Calculated properties

orthorhombic SrBi2Nb2O9
functional: DD-r2SCANH with spin-orbit coupling
calculated band gap: 4.19 eV
experimental value: band gap 3.43 eV (powder, UV-visible absorption edge)

SrAg2Bi2 [P4/nmm]
functional: r2SCAN+rVV10
magnetic moment: 0.00 μB/atom